Computed values

Q: What does PBEsol give for PdPtSn [P21/m, no. 11]?
A: The mean density of states in a window of roughly ±0.4 eV centred on EF is 0.278 states/eV per atom.

Task: estimate the mTASK result for Ba2CuO2IBr [I4mm, no. 107].
Answer: mean density of states in a window of roughly ±0.4 eV centred on EF 0.142 states/eV per atom

Task: estimate the LDA result for the LaSe2(100) surface [Immm, no. 71] (4.3-Å-thick slab).
Answer: calculated VBM–CBM gap 1.51 eV
In the lab, LaSe2 (P21/c) shows a band gap of 1.06 eV (film, optical transmission).

Task: estimate the HSE06 result for the (11-20) surface of Mo4GaGeC2 [P-6m2] (7.7 Å film).
Answer: mean density of states in a window of roughly ±0.2 eV centred on EF 0.393 states/eV per atom

Q: What does HSE06 give for the point defect V_{Co}⁰ in Co3AuN [Pm-3m, no. 221] (35-atom simulation cell) (remark: doubtful: the cells may be in different spin or electronic states, so their differences needn't come from the stated change)?
A: The total spin moment per cell is 36.14 μB and the max. atomic spin moment ms is 2.057 μB.

Task: estimate the PBEsol result for the point defect V_{Rh}⁰ in MgRh2Si [Fm-3m, no. 225] (32-atom simulation cell).
Answer: mean density of states in a window of roughly ±0.4 eV centred on EF 0.315 states/eV per atom

Task: estimate the PBEsol result for Ca2Ir2Al3 [C2/m, no. 12].
Answer: K0 82 GPa

Q: What does PBEsol give for the Tl2Pb2Se3(110) surface [C2/m, no. 12] (8.2-Å-thick slab)?
A: The conduction band minimum below the vacuum level is 3.63 eV.

Task: estimate the LDA result for the point defect Hf_{Zr} (15-fold site) in Zr2CoGe2 [C2/m, no. 12] (Hf doping level: 25%).
Answer: mean density of states in a window of roughly ±0.4 eV centred on EF 0.673 states/eV per atom

Q: What does SevenNet-l3i5 (machine-learned potential) give for the point defect Hg_{Cd} in Cd3Zn4Se7 [R3, no. 146] (1 of 6 replaced)?
A: The substitutional energy is 0.89 eV.

Q: What does PET-MAD-S 1.6 (machine-learned potential) give for Pd7CuP2 [I4/mmm, no. 139] (remark: without LO-TO splitting)?
A: The ω_max(Γ) is 329 cm-1.

Q: What does optPBE-vdW give for the (100) surface of Rb2MgCl2Br2 [I4/mmm] (12.5 Å film)?
A: The calculated VBM–CBM gap is 3.49 eV.

Q: What does mBEEF give for the point defect Mn_{Cu} (next to 6 Cu, 3 Mg and 3 Sr) in SrMg3Cu8 [P3m1, no. 156] (1 of 24 replaced)?
A: The mean density of states in a window of roughly ±0.4 eV centred on EF is 0.373 states/eV per atom, the spin polarization near the Fermi level is -6.45 %, the total spin moment per cell is 4.282 μB and the max. atomic spin moment ms is 4.064 μB.

Task: estimate the PBEsol result for the TiAg2Al(110) surface [P4/mmm, no. 123] (8.4-Å-thick slab).
Answer: mean density of states in a window of roughly ±0.2 eV centred on EF 0.794 states/eV per atom, spin polarization near the Fermi level 15.07 % and max. atomic spin moment ms 1.212 μB

Task: estimate the N12 result for a (11-20) film of IrRhNi2Al4 (about 8 Å thick ({110} on the underlying cubic axes)).
Answer: workfunction 4.61 eV

Q: What does r²SCAN+rVV10 give for Br substituting for O (2-fold site) in Sr3V2O8 [R-3m] (1 in 16)?
A: The total spin moment per cell is 1 μB and the max. atomic spin moment ms is 0.740 μB.

Q: What does SevenNet-l3i5 (machine-learned potential) give for TaNb3Ni4Si4 [Pm, no. 6]?
A: The aggregate shear-wave velocity VS is 3.129 km s⁻¹ and the Debye temperature from elastic constants is 437.2 K.

Q: What does HSE06 give for the point defect Sn_{As} (site 4 of 4) in In2GaPAs2 [Pm, no. 6] (1 of 8 replaced) (remark: doubtful)?
A: The total spin moment per cell is 0.000 μB and the max. atomic spin moment ms is 0.000 μB.

Task: estimate the PET-OMat-S (machine-learned potential) result for the point defect V_{P}⁰ (next to 3 Fe and 6 Mn) in hexagonal MnFeP (27-atom simulation cell, with respect to the elemental phases) (remark: doubtful: it relaxed to a cell whose proportions differ from the given one's by over 8%).
Answer: energy of formation 3.40 eV

Q: What does HSE06 give for the MgCdSSe(010) surface [Pm, no. 6] (6.2-Å-thick slab)?
A: The conduction band minimum below the vacuum level is 3.39 eV.

Q: What does vdW-DF2 give for MnNi3Ga2 [P-3m1]?
A: The calculated VBM–CBM gap is 0.00 eV.

Q: What does r2SCAN give for the point defect V_{Cd}⁰ (next to 1 S and 3 Se) in Cd3Zn3TeS3Se2 [Cm, no. 8] (36-atom simulation cell, with respect to the elemental phases)?
A: The energy of formation is 3.65 eV.

Task: estimate the LDA result for Te substituting for I in HfBr2I2 [P-1] (1 in 12).
Answer: total spin moment per cell 0.999 μB and max. atomic spin moment ms 0.354 μB

Q: What does MS0 give for a 2D slab of HfMo2O8 [P-3m1, no. 164] (1-layer-thick film) (remark: doubtful: it includes the strain energy of another functional's geometry)?
A: The ΔEf is -2.49 eV atom⁻¹.